First-principles data

Calculations on cuprite (dicopper oxide) with GW (G₀W₀@PBE) yield a computed bandgap energy of 1.30 eV. When Cu2O (Pn-3m) is measured, the band gap is 2.1 eV (direct). With HSE06@PBE, we obtain for AlGaIn₄P₆ (Pm) (-3% [100] uniaxial strain) a computed bandgap energy of 1.50 eV. With rVV10, we obtain for TiPbTe₃ (R3m) a computed bandgap energy of 0.00 eV. Calculations on TaAlPb₂O₆ (P4/mmm) with WC yield a computed bandgap energy of 1.39 eV. Calculations on ordered Cd₀.₂₅Zn₀.₇₅O (P3m1) (lattice parameters set to MgZn₃O₄ values) with PBE+D3 yield a computed bandgap energy of 0.20 eV. Measurements on Cd0.25Zn0.75O (alloy, P63mc) find a band gap of 2.46 eV (film, near-band-edge luminescence). With SCAN, we obtain for PtMnSe₂ (P3̄m1) (lattice parameters set to MnPtTe₂ values) a computed bandgap energy of 0.00 eV. With revPBE, we obtain for Ni2CuAl (P3m1) a computed bandgap energy of 0.00 eV. Calculations on KFeSe2 (C2/c) (-3% biaxial strain in the (001) plane) with PBE (remark: not the ground state) yield a computed bandgap energy of 0.00 eV. With HSE06@PBE, we obtain for Mg₂GeSiO₆ (R3) (ordering with R3 symmetry, 75% of pairs unlike) a computed bandgap energy of 5.16 eV. Calculations on tetragonal lanthanum oxide chloride (P4/nmm) with PBE yield a computed bandgap energy of 4.10 eV. Calculations on carbon dioxide (CO₂) (P6₄22) with r²SCAN+D3(BJ) yield a computed bandgap energy of 6.95 eV. With PBE, we obtain for AgAl3 (Cmmm) a computed bandgap energy of 0.00 eV.